Calculated properties

Formula & Space group & Case & Method & Remark & Result & experimental value \\
\hline
KLi$_6$BiO$_6$ & R$\bar{3}$m & ε = +1.5% along [1$\bar{1}$00], all other strain components zero & PBE & doubtful & direction-averaged hole mass m$_h$ (harmonic mean) 1.762 m_e & - \\
NiBi$_2$ & C2/m & biaxially strained by -2.4% in the (001) plane, cell otherwise fixed & PBE & - & density of states within about 0.2 eV of the Fermi energy 0.454 states/eV per atom; strain energy E$_s$ 10.42 meV atom⁻¹; mean biaxial stress (tension positive) -2.992 GPa & - \\
Pb$_3$STe$_2$ & I4/mmm & biaxially strained by +1.6% in the (001) plane, cell otherwise fixed & r²SCAN & - & average electron effective mass 0.21 m_e & - \\
nickel & Fm$\bar{3}$m & - & PBEsol & - & density of states at the Fermi level 1.676 states/eV per atom; Fermi-surface average of v$_F$ 2.899 10⁵ m/s; spin polarization near the Fermi level -80.50 %; max. atomic spin moment m$_s$ 0.628 μB & ordered moment 0.6 μB (fcc, for Ni, 0 K, neutron diffraction) \\
PdCd$_3$ & Pm$\bar{3}$m & - & PBEsol & - & cell volume per atom 18.0 Å³/atom & - \\
ordered Ga$_{0.2}$Al$_{0.8}$As & Imm2 & - & MACE-MPA-0+D3(BJ) (machine-learned potential) & - & cell volume per atom 22.8 Å³/atom & - \\
Rb$_2$Pd$_3$Te$_4$ & Fddd & - & r²SCAN & - & computed minimum direct band gap 0.768 eV & - \\
ordered Cd$_{0.5}$Hg$_{0.5}$S & C2 & - & PBE & - & mean distance between the S site and its first-shell neighbors 2.650 Å & - \\
Pb2Zn3P2O2 & I4/mmm & -3.6% uniaxial strain along [100], other dimensions held & LDA & - & computed band gap 0.00 eV & - \\
SrPbP & P$\bar{6}$m2 & P = 2 GPa & PET-OMat-S (machine-learned potential) & - & cell volume per atom 28.4 Å³/atom & - \\
TaWCN & Pmm2 & - & SevenNet-l3i5 (machine-learned potential) & - & Hill shear modulus 143.4 GPa; Hill Young's modulus E$_H$ 372.6 GPa; Poisson's ratio from the Hill-averaged bulk and shear moduli 0.299; longitudinal sound speed in the polycrystalline material 5.740 km s⁻¹; polycrystalline transverse sound velocity 3.075 km s⁻¹; θ$_D$^el 464.1 K & - \\
SrSc$_2$PbO$_6$ & P4/mmm & P = 2 GPa & PET-MAD-S 1.6 (machine-learned potential) & - & cell volume per atom 13.6 Å³/atom & - \\
Ru$_2$CoAgAl$_4$ & R$\bar{3}$m & - & SevenNet-0 (machine-learned potential) & - & bulk modulus B$_0$ 165 GPa & - \\
AlB2-type TiB2 & P6/mmm & +1.12% shear strain between [0001] and [1-100] & PBE & - & lowest zone-centre optic mode frequency (negative when imaginary) 500.9 cm⁻¹ & - \\
Mn$_6$SiSnC$_2$ & P4/mmm & - & PBEsol & - & net magnetization 0.56 μB/atom & - \\
scandium orthoaluminate & R32 & - & PBEsol & - & cell volume per atom 10.1 Å³/atom & ScAlO3 (Pnma): volume 9.30 Å³/atom (293 K, diffraction) \\
rock-salt tin monophosphide & Fm$\bar{3}$m & -1.5% [001] uniaxial strain & PBEsol & - & volumetric mass density 5.980 g/cm3; mean nearest-neighbour distance 2.717 Å; shortest Sn–neighbor distance in the first coordination shell 2.717 Å; d$_{max}$ from Sn to its first coordination shell 2.766 Å; mean strain normal to the load axis 0.275 % & SnP (NaCl type, Fm-3m): density 5.86 g/cm³ (high-pressure phase quenched to ambient, powder X-ray diffraction) \\
ReC$_2$ & P6$_3$/mmc & at the lattice parameters of ReB$_2$ & PBE & - & density of states within about 0.2 eV of the Fermi energy 0.589 states/eV per atom & - \\
TaRuCoAl & P4mm & P = 2 GPa & PBEsol & - & lowest zone-centre optic mode frequency (negative when imaginary) 145.3 cm⁻¹ & - \\
AsSbSTe$_2$ & - & nanosheet, -2% equibiaxial in-plane strain & PBE+SOC & - & computed band gap 0.64 eV & - \\
Ag$_2$CuSn & Fm$\bar{3}$m & - & MACE-MPA-0 (machine-learned potential) & without LO-TO splitting & highest optical phonon frequency at Γ 139 cm⁻¹ & - \\
BN & Fmm2 & - & GFN1-xTB (tight binding) & doubtful & direction-averaged hole mass m$_h$ (harmonic mean) 1.358 m_e & - \\
SbTaO$_4$ & Cmmm & - & PBEsol & - & cell volume per atom 13.4 Å³/atom & SbTaO4 (Pnna): volume 13.37 Å³/atom (diffraction) \\
Ba$_2$PbHf$_3$O$_9$ & P4/mmm & biaxially strained by +1.5% in the (110) plane, cell otherwise fixed & PET-OMat-S (machine-learned potential) & - & strain energy E$_s$ 7.688 meV atom⁻¹; mean biaxial stress (tension positive) 5.380 GPa & - \\
Co$_5$AgCu$_2$ & Pm & (100) in-plane biaxial strain of -0.8% & PBE & - & density of states within about 0.2 eV of the Fermi energy 1.009 states/eV per atom; spin polarization near the Fermi level -70.99 %; max. atomic spin moment m$_s$ 1.705 μB; strain energy E$_s$ 1.303 meV atom⁻¹; mean biaxial stress (tension positive) -2.148 GPa & - \\
L12 Ni$_3$Fe & Pm$\bar{3}$m & - & PBE & - & θ$_D$^el 502.0 K & Ni3Fe (phase not stated): Debye temperature 400 K (calorimetric, approximate value, specific heat) \\
ordered Hf$_{0.5}$Zr$_{0.5}$O$_2$ & P$\bar{4}$m2 & +2.25% [110]/[001] shear strain & PW91 & - & average electron effective mass 0.90 m_e & - \\
Ni$_2$Fe$_3$ & Immm & - & MACE-MPA-0 (machine-learned potential) & without LO-TO splitting & highest optical phonon frequency at Γ 228 cm⁻¹ & - \\
Cd3SSe2 & P-3m1 & - & r²SCAN & - & lattice constant a 3.970 Å; c 9.725 Å; volumetric mass density 6.596 g/cm3; mean nearest-neighbour distance 2.796 Å & - \\
CaCo$_2$Zn$_9$ & P6/mmm & (0001) in-plane biaxial strain of -2.4% & PBEsol & - & ε$_{zz}$ (z normal to the (0001) plane) 4.408 % & - \\
Ge3Si3N8 & Cc & - & PBE & doubtful: it includes the strain energy of another functional's geometry & E$_{form}$ -0.60 eV/atom & - \\
ordered Ga$_{0.2}$Al$_{0.8}$Sb & Cm & - & PBE & - & E$_{form}$ -0.16 eV/atom & - \\